Calculated properties

Within r²SCAN, hexagonal Ba₃MnO₉V₂ (space group P6₃/mmc, hexagonal) is found to have a net moment of 0.33 μB per atom.
monoclinic Mn₂MoNbO₈ (space group Pm, monoclinic) was studied in GGA-PBEsol (remark: doubtful: it includes the strain energy of another functional's geometry), where its energy of formation equals -2.05 eV per atom.
rhombohedral N₂SnTi (space group R3̄m, rhombohedral) (external pressure of 5 GPa) was studied in GGA-PBEsol, where its density of states within about 0.2 eV of the Fermi level equals 0.173 states/eV per atom and its mean Fermi velocity equals 2.806 10⁵ m/s.
tetragonal ordered AlAs₀.₈Sb₀.₂ (space group I4̄m2, tetragonal) ((001) plane strained biaxially by -1%) was studied in GGA-PBEsol (remark: doubtful), where its static permittivity equals 12.1.
Within LDA, Zn4GeSiO8 (space group P3m1) is found to have a hole mass (harmonic mean over directions) of 1.318 m_e.
Within GGA-PBEsol, rhombohedral CrLi₈O₆ (space group R3̄, rhombohedral) is found to have a volume of 8.0 Å³ per atom.
rhombohedral CaFe₄HgO₈ (space group R3m, rhombohedral) was studied in GGA-PBE, where its energy of formation equals -1.29 eV per atom.
monoclinic LuO₄V (space group P2₁, monoclinic) was studied in GGA-PBE (remark: doubtful), where its hole mass (harmonic mean over directions) equals 1.760 m_e.
hexagonal HfNi₃ (space group P6₃/mmc, hexagonal) was studied in r²SCAN, where its density equals 11.71 g/cm³, its mean distance to the nearest neighbour equals 2.534 Å, its lattice constant a equals 5.233 Å, its lattice constant c equals 8.483 Å and its mean distance from the Ni site to its 12 nearest neighbours equals 2.606 Å.
trigonal ordered In₀.₇₅Al₀.₂₅P (space group P3m1, trigonal) was studied in GGA-PBEsol, where its shear modulus (Hill average) equals 34.16 GPa, its Young's modulus (Hill average) equals 88.32 GPa, its elastic constant C11 equals 119.8 GPa, its elastic constant C12 equals 51.40 GPa and its elastic constant C13 equals 38.89 GPa.
hexagonal Mg₂O₃Zn (space group P6̄m2, hexagonal) was studied in HSE06@PBE, where its calculated smallest direct gap equals 4.012 eV.
hexagonal AlO₄Ta (space group P6̄m2, hexagonal) was studied in PBE+D3(BJ), where its volume equals 11.3 Å³ per atom. As measured, AlO4Ta (C2/m) has a volume of 11.73 Å³/atom (diffraction).
Within PET-MAD-S 1.6 (machine-learned potential), rhombohedral AlAs₅B₄ (space group R3m, rhombohedral) is found to have a shear modulus (Hill average) of 87.92 GPa, a Young's modulus (Hill average) of 207.8 GPa, an elastic constant C11 of 223.9 GPa, an elastic constant C12 of 38.15 GPa, an elastic constant C13 of 45.15 GPa and an elastic constant C33 of 281.7 GPa.
Within GFN1-xTB (tight binding), rhombohedral C₂GeSi₂ (space group R3m, rhombohedral) is found to have a density of states within about 0.2 eV of the Fermi level of 0.139 states/eV per atom.
cubic CHf₂N (space group Fd3̄m, cubic) was studied in LDA, where its density of states within about 0.4 eV of the Fermi level equals 0.222 states/eV per atom.
Within r2SCAN+D3(BJ), orthorhombic AlB₇N₈ (space group Fmm2, orthorhombic) (external pressure of 0.5 GPa) is found to have a longest distance from Al to its first shell of neighbours of 1.650 Å and a change in volume of -1.340 %.
hexagonal PtS₂ (space group P6₃mc, hexagonal) (with the lattice vectors of SnS₂) was studied in HSE06@PBE, where its calculated smallest direct gap equals 1.837 eV.
tetragonal CuLi₂NaO₂ (space group I4mm, tetragonal) was studied in GGA-PBEsol, where its mean electron mass equals 1.20 electron masses.
HfZr2TiSe8 (space group R3m) (at 2 GPa) was studied in MACE-MPA-0 (machine-learned potential), where its volume equals 21.1 Å³ per atom.
rhombohedral CuRu (space group R3̄m, rhombohedral) was studied in GGA-PBEsol, where its energy of formation equals 0.31 eV per atom.
CuSbS2 (space group R3m) (at 4 GPa) was studied in r²SCAN, where its density of states within about 0.2 eV of the Fermi level equals 0.555 states/eV per atom and its mean Fermi velocity equals 4.981 10⁵ m/s.
PdSe2 (space group Pbca) was studied in SCAN (remark: doubtful: it includes the strain energy of another functional's geometry), where its energy of formation equals -0.26 eV per atom.
Within r²SCAN, Y3InN4 (space group R-3m) (-2.4% uniaxial strain along [0001], other dimensions held) is found to have an energy relative to the unstrained cell of 8.947 meV/atom and a uniaxial stress, positive in tension of -8.119 GPa.
Within GGA-PBE, a 2D form of GeSb₂Te₄ (remark: without LO-TO splitting) is found to have a top optical phonon of 184 cm⁻¹.
Within r²SCAN, rhombohedral AlN₇Sc₆ (space group R3̄m, rhombohedral) (remark: doubtful: it includes the strain energy of another functional's geometry) is found to have an energy of formation of -2.07 eV per atom.
tetragonal FeMnNi₆ (space group P4/mmm, tetragonal) ((001) plane strained biaxially by -0.75%) was studied in SevenNet-0 (machine-learned potential), where its energy relative to the unstrained cell equals 0.714 meV/atom and its mean in-plane stress, positive in tension equals -1.334 GPa.
monoclinic Co₄LaP₄Y (space group C2/m, monoclinic) was studied in GGA-PBE, where its volume equals 14.7 Å³ per atom.
monoclinic Ge₂In₂STe₄ (space group Cm, monoclinic) was studied in SevenNet-l3i5 (machine-learned potential), where its energy of formation equals -0.17 eV per atom.
orthorhombic Fe₂Mn (space group Fmmm, orthorhombic) ((001) plane strained biaxially by -1.5%) was studied in GGA-PBEsol, where its volume equals 10.5 Å³ per atom.
trigonal Ag₂Li (space group P3̄m1, trigonal) was studied in GGA-PBEsol, where its volume equals 16.0 Å³ per atom.
A 2D form of NbSe₂ (with the lattice vectors of NbS₂) was studied in GGA-PBEsol, where its work function equals 5.44 eV.
A 2D form of Br₂MoO₂ was studied in GGA-PBE, where its ionization potential equals 6.96 eV.